Computed values

Experiment gives Ag3PS4 (Pmn21) a = 7.638, b = 6.853, c = 6.498 Å (single crystal, 296 K, single-crystal XRD, on the paper's own axes). With DFT (PBEsol), we obtain for Ag3PS4 in Pmn21 a lattice parameter a of 7.536 Å, a b lattice parameter of 6.783 Å, a c-axis lattice parameter of 6.448 Å, a theoretical density of 4.865 g cm⁻³, an average distance from each atom to its closest neighbor of 2.220 Å and a min. internuclear distance of 2.055 Å.
With r2SCAN meta-GGA, we obtain for the $\mathrm{Ti_{Zr}}$ defect in HfZr$_{3}$C$_{4}$ in Pm$\bar{3}$m (1 in 12) a lattice parameter a of 4.673 Å, an average of the 6 shortest interatomic distances from the doping site of 2.288 Å and an atomic volume change ΔΩ/Ω$_{0}$ of -1.308 %.
Experiment gives CoTa2O6 (P42/mnm) a = 4.738, c = 9.176 Å (295 K, neutron powder diffraction). Calculations on cobalt tantalate in P4$_{2}$/mnm with r2SCAN meta-GGA yield a lattice parameter a of 4.749 Å and a c-axis lattice parameter of 9.137 Å.
Calculations on InGa$_{4}$As$_{5}$ in Cm with DFT (PBE) yield a lattice parameter a of 7.165 Å, a b lattice parameter of 4.137 Å and a c-axis lattice parameter of 17.08 Å.
Calculations on HfSnS$_{4}$ in Imma with r2SCAN meta-GGA yield a lattice parameter a of 7.348 Å, a b lattice parameter of 7.302 Å, a c-axis lattice parameter of 10.50 Å, a theoretical density of 5.016 g cm⁻³, an average distance from each atom to its closest neighbor of 2.550 Å and a mean Hf–neighbor distance (6 nearest neighbors) of 2.556 Å.
With DFT (PBEsol), we obtain for the $\mathrm{I_{Te}}$ defect (site 2 of 3) in Hg$_{2}$Zn$_{4}$Se$_{3}$Te$_{3}$ in P3m1 (1 in 9) a lattice parameter a of 4.249 Å, a c-axis lattice parameter of 21.27 Å, an average of the 4 shortest interatomic distances from the doping site of 3.016 Å and an atomic volume change ΔΩ/Ω$_{0}$ of 2.064 %.
Calculations on the $\mathrm{Mn_{Ru}}$ defect (site 6 of 7) in Ru$_{7}$Ir$_{3}$ in P3m1 (14.3% Mn) with DFT (PBEsol) yield a lattice parameter a of 2.687 Å, a c-axis lattice parameter of 21.25 Å, an average of the 12 shortest interatomic distances from the doping site of 2.599 Å and an atomic volume change ΔΩ/Ω$_{0}$ of -1.893 %.
With PBE+D3(BJ), we obtain for Ga$_{2}$SeS in P$\bar{6}$m2 a lattice parameter a of 3.695 Å and a c-axis lattice parameter of 15.65 Å.
Calculations on the $\mathrm{Te_{Br}}$ defect in Ti$_{2}$NF$_{2}$Br in Pmmm (25% Te) with DFT (PBEsol) yield a lattice parameter a of 3.114 Å, a b lattice parameter of 3.905 Å, a c-axis lattice parameter of 7.046 Å, an average of the 4 shortest interatomic distances from the doping site of 2.690 Å and an atomic volume change ΔΩ/Ω$_{0}$ of 1.484 %.
Calculations on ZrNb$_{3}$C$_{4}$ in R$\bar{3}$m with DFT (PBE) yield a lattice parameter a of 3.202 Å and a c-axis lattice parameter of 31.40 Å.
With rVV10, we obtain for a vanadium substitutional on Mo in WMoSSe$_{3}$ in Pmn2$_{1}$ (1 in 4) a lattice parameter a of 3.325 Å, a b lattice parameter of 5.750 Å, a c-axis lattice parameter of 12.88 Å, an average of the 6 shortest interatomic distances from the doping site of 2.499 Å and an atomic volume change ΔΩ/Ω$_{0}$ of -0.662 %.
With DFT (PBEsol), we obtain for TiNbCo2 in P4/mmm a lattice parameter a of 4.227 Å, a c-axis lattice parameter of 2.997 Å, a theoretical density of 8.022 g cm⁻³, an average distance from each atom to its closest neighbor of 2.591 Å and a mean Co–neighbor distance (8 nearest neighbors) of 2.591 Å.
With DFT (PBEsol), we obtain for the $\mathrm{Co_{Fe}}$ defect in iron in R$\bar{3}$m (under +4.5% of biaxial strain in the (111) plane, 11.1% Co) a lattice parameter a of 4.115 Å, a c-axis lattice parameter of 2.384 Å, an average of the 8 shortest interatomic distances from the doping site of 2.468 Å and an atomic volume change ΔΩ/Ω$_{0}$ of 0.553 %.
With r2SCAN meta-GGA, we obtain for the $\mathrm{Cs_{Ba}}$ defect in BaCu$_{2}$S$_{2}$ in I4/mmm (1 in 5) a lattice parameter a of 3.903 Å, a c-axis lattice parameter of 12.79 Å, an average of the 8 shortest interatomic distances from the doping site of 3.363 Å and an atomic volume change ΔΩ/Ω$_{0}$ of 2.016 %.
Calculations on InGa$_{3}$S$_{4}$ in P3m1 with r²SCAN+D3(BJ) yield a lattice parameter a of 3.644 Å and a c-axis lattice parameter of 15.68 Å.
In experiments on LiOsO3 (R3c), a = 5.046, c = 13.239 Å (10 K, neutron powder diffraction). With DFT (PBEsol), we obtain for LiNbO3-type lithium osmate in R3c a lattice parameter a of 5.045 Å, a c-axis lattice parameter of 13.25 Å, a theoretical density of 8.362 g cm⁻³, an average distance from each atom to its closest neighbor of 1.927 Å and a min. internuclear distance of 1.925 Å.